Crystal	Space group	Case	Theory	Remark	Result	measured
Ag3TeSe3Br	R3m	As substituting for Se, 1 in 12	r²SCAN	-	calculated maximum gap around the Fermi energy 0.405 eV; calculated HOMO-LUMO energy gap ΔEHL 0.363 eV	-
Ca₂SCl₂	R-3m	oxygen replacing sulfur, 1/7 substitution	DD-RSH-CAM	-	calculated maximum gap around the Fermi energy 6.299 eV; calculated HOMO-LUMO energy gap ΔEHL 6.299 eV	-
cesium rubidium magnesium antimonide (CsRbMg₂Sb₂)	P4mm	bismuth replacing magnesium, 1/16 substitution	HSE	-	calculated maximum gap around the Fermi energy 1.298 eV; calculated HOMO-LUMO energy gap ΔEHL 0.000 eV	-
magnesium scandium tantalum oxide (MgScTaO₅)	Amm2	sulfur replacing oxygen (site 2 of 6), 1/30 substitution	DD-PBE0	-	calculated maximum gap around the Fermi energy 5.676 eV; calculated HOMO-LUMO energy gap ΔEHL 5.676 eV	-
Ba3YSb3	C2/c	neutral Sb vacancy (next to 2 Y), 28-atom cell	HSE	-	calculated maximum gap around the Fermi energy 0.435 eV; calculated HOMO-LUMO energy gap ΔEHL 0.000 eV	-
barium zinc oxide (Ba₂ZnO₃)	C2/c	lutetium replacing barium (site 1 of 2), 1/8 substitution	GGA-PBEsol	-	calculated maximum gap around the Fermi energy 2.561 eV; calculated HOMO-LUMO energy gap ΔEHL 0.000 eV	-
Pt₃TeS₅	-	neutral missing platinum atom (next to 5 S and 1 Te) in a sheet, calculated in a cell of 27 atoms	SG4	-	calculated maximum gap around the Fermi energy 0.630 eV; calculated HOMO-LUMO energy gap ΔEHL 0.630 eV	-
In₂CrTeO₈	Cmmm	fluorine replacing oxygen (next to 1 Cr), 1/16 substitution	HSE	doubtful	calculated maximum gap around the Fermi energy 2.026 eV	-
Ba₂CN₂BrI	Cm	neutral carbon-on-bromine antisite, calculated in a cell of 28 atoms	r2SCAN+D3(BJ)-ATM	doubtful: it relaxed to a cell whose proportions differ from the given one's by over 8%	calculated maximum gap around the Fermi energy 2.709 eV; calculated HOMO-LUMO energy gap ΔEHL 2.709 eV	-
barium lanthanum niobium oxide (Ba₂LaNbO₆)	R-3	titanium replacing niobium, 1/4 substitution	DSH	-	calculated maximum gap around the Fermi energy 3.298 eV; total spin magnetic moment of the cell 1 μ_B; highest spin magnetic moment among all atomic sites 0.177 μ_B	-
MgZn₅Se₂Te₄	P3m1	neutral selenium-on-tellurium antisite (site 4 of 4), calculated in a cell of 36 atoms	HSE	-	calculated maximum gap around the Fermi energy 1.694 eV; calculated HOMO-LUMO energy gap ΔEHL 1.694 eV	-
Sr₃As₂ (strontium arsenide)	C2/m	germanium replacing arsenic, 1/14 substitution	B1WC	-	calculated maximum gap around the Fermi energy 0.446 eV; calculated HOMO-LUMO energy gap ΔEHL 0.446 eV; total spin magnetic moment of the cell 1 μ_B; highest spin magnetic moment among all atomic sites 0.462 μ_B	-
spinel zinc gallate	-	bismuth replacing zinc, 1/4 substitution	HSE	-	calculated maximum gap around the Fermi energy 2.677 eV; calculated HOMO-LUMO energy gap ΔEHL 0.000 eV	-
CuCNS	P6₃mc	palladium replacing copper, 1/8 substitution	r2SCANh	-	calculated maximum gap around the Fermi energy 2.453 eV; calculated HOMO-LUMO energy gap ΔEHL 0.000 eV	undoped CuCNS (P63mc): band gap = 3.6 eV
In₂Al₆AsSb₇	P3m1	neutral antimony-on-indium antisite (next to 3 As and 1 Sb), calculated in a cell of 48 atoms	HSE	-	calculated maximum gap around the Fermi energy 0.874 eV; calculated HOMO-LUMO energy gap ΔEHL 0.874 eV	-
Si₂S₃Se	Cm	oxygen replacing sulfur (site 1 of 3), with 4.17% oxygen	HSE06+D3	-	calculated maximum gap around the Fermi energy 3.826 eV; calculated HOMO-LUMO energy gap ΔEHL 3.826 eV	-